| compound | space group | case | functional | remark | result | experimental value |
|---|---|---|---|---|---|---|
| Ag3Zn | I4/mmm | - | hybrid DFT (HSE06) | - | V/N 16.9 Å^3/atom | - |
| orthorhombic ZnHgSe2 | Pmn21 | - | PET-OMAD-S (machine-learned potential) | - | modulus of rigidity (Hill average) 19.56 GPa; polycrystalline Young's modulus (Hill) 52.47 GPa; ν (Hill average) 0.341; longitudinal sound velocity vl (polycrystalline) 3.418 km/s; speed of sound (shear waves, polycrystal) 1.677 km/s; Debye temperature derived from elastic moduli 191.0 K | - |
| orthorhombic Cd4SSe2Te | Amm2 | - | PET-OMat-S+D3(BJ) (machine-learned potential) | - | V/N 29.2 Å^3/atom | - |
| zincblende gallium(III) arsenide | F-43m | ε_[001] = +4.5%, uniaxial | GFN1-xTB (tight binding) | - | V/N 24.5 Å^3/atom | unstrained GaAs (F-43m): volume = 22.59 Å³/atom (diffraction) |
| AlRhF6 | R-3 | - | hybrid DFT (HSE06) | - | calculated band-gap energy 4.38 eV | - |
| trigonal SnSr2Se3 | P-3m1 | - | DFT (r2SCAN) | - | calculated Eg (direct) 1.668 eV | - |
| trigonal Ca2GeS3 | P-3m1 | - | hybrid DFT (HSE06) | - | CBM effective mass 0.34 m_0 | - |
| NiO2F2 | P-1 | - | r²SCAN+rVV10 | without LO-TO splitting | highest Γ-point phonon frequency 1251 1/cm | - |
| Tl3TeBr | C2/m | +3% biaxial strain in the (100) plane, other dimensions held | SevenNet-l3i5 (machine-learned potential) | - | strain energy Es 7.073 meV per atom; mean biaxial stress (tension positive) 0.875 GPa | - |
| tetragonal Sc2CuAuTe4 | I-42m | constrained to the AuCuIn2Te4 lattice | DFT (r2SCAN) | - | calculated band-gap energy 0.89 eV | - |
| triclinic Zn2AgI5 | P1 | under 3 GPa | DFT (r2SCAN) | - | V/N 31.8 Å^3/atom | - |
| monoclinic TiZrHf2S8 | Pm | - | r²SCAN+D3(BJ) | - | V/N 21.9 Å^3/atom | - |
| rhombohedral RhLaSi2 | R-3m | - | DFT (PBEsol) | - | frequency of the lowest Γ-point optical mode (negative values denote imaginary frequencies) 128.5 1/cm; phonon-limited in-plane resistivity ρab at 300 K 26.39 uOhm cm; phonon resistivity ρph parallel to c at T = 300 K 48.44 uOhm cm; λ 0.356; conduction-electron mean free path at 300 K 6.887 nm | - |
| tetragonal Fe3WSi2 | P4/mmm | ε_[100] = +0.75%, uniaxial | DFT (r2SCAN) | - | D(E) averaged from about 0.2 eV below to about 0.2 eV above EF 0.408 states/eV per atom; strain energy Es 0.865 meV per atom; uniaxial stress σ (positive in tension) 3.343 GPa | - |
| rhombohedral Y3LaBa3O9 | R3 | - | DFT (r2SCAN) | - | V/N 17.8 Å^3/atom | - |
| tetragonal tin(IV) selenide | I-42d | - | hybrid DFT (HSE06) | - | frequency of the lowest Γ-point optical mode (negative values denote imaginary frequencies) 41.85 1/cm | - |
| NiCuGa | Amm2 | - | HSE12s | - | calculated band-gap energy 0.00 eV | - |
| trigonal Cd2KRbAs2 | P-3m1 | constrained to the RbKCd2P2 lattice | DFT (PBEsol) | without LO-TO splitting | highest Γ-point phonon frequency 232 1/cm | - |
| tetragonal Zn2Ca3Na | P4mm | constrained to the SrCa3Zn2 lattice | DFT (r2SCAN) | - | D(E) averaged from about 0.2 eV below to about 0.2 eV above EF 0.703 states/eV per atom | - |
| In4AsBi3 | R3m | on the lattice of Ga4AsBi3 | DFT (r2SCAN) | - | avg. NN distance rNN 2.654 Å; average In-site bond length (4 nearest neighbors) 2.685 Å | - |
| cubic InNiGe | F-43m | - | PET-OMat-S (machine-learned potential) | - | compression modulus 96 GPa | - |
| orthorhombic NbTaHf2Ge2 | Immm | - | DFT-LDA | - | D(E) averaged from about 0.4 eV below to about 0.4 eV above EF 0.501 states/eV per atom | - |
| tetragonal Cu2Sc2Ba3O5S2 | I4/mmm | ε_[001] = -1.5%, uniaxial | PBEsol+U | - | calculated Eg (direct) 2.258 eV | unstrained Cu2Sc2Ba3O5S2 (I4/mmm): band gap = 3.27 eV (powder, diffuse reflectance) |
| trigonal AlGa2BP4 | P3m1 | biaxially strained by +3% in the (10-10) plane, cell otherwise fixed | GFN1-xTB (tight binding) | without LO-TO splitting | highest Γ-point phonon frequency 603 1/cm | - |
| tetragonal GaZn2AuLa | I-4m2 | - | SevenNet-l3i5 (machine-learned potential) | without LO-TO splitting | highest Γ-point phonon frequency 193 1/cm | - |
| tetragonal BiBaLi | P4/nmm | - | DFT (PBEsol) | without LO-TO splitting | highest Γ-point phonon frequency 324 1/cm | - |
| tetragonal K2Cs2OI2 | I4/mmm | - | SevenNet-l3i5 (machine-learned potential) | - | elastic modulus C44 0.45 GPa; ν (Hill average) 0.366 | - |
| cubic Li2AuHf | F-43m | constrained to the HfAuZn2 lattice | DFT (r2SCAN) | without LO-TO splitting | highest Γ-point phonon frequency 397 1/cm | - |
| monoclinic CaSbO2Cl | P21/m | (001) in-plane biaxial strain of -2% | hybrid DFT (HSE06) | - | calculated Eg (direct) 4.933 eV | - |
| trigonal PdCo5 | P-3m1 | under 10 GPa | MVS | - | calculated band-gap energy 0.00 eV | - |
| monoclinic SbNTe | P21/c | - | HSE06+D3(BJ) | - | V/N 32.4 Å^3/atom | - |
| Cu2Sb-type manganese aluminum germanide | P4/nmm | (110) in-plane biaxial strain of -2% | hybrid DFT (HSE06) | - | magnetic moment per atom 1.17 μ_B/atom | MnAlGe (P4/nmm): net moment = 0.567 μB/atom (extrapolated to 0 K, by magnetisation measurements, on a single crystal) |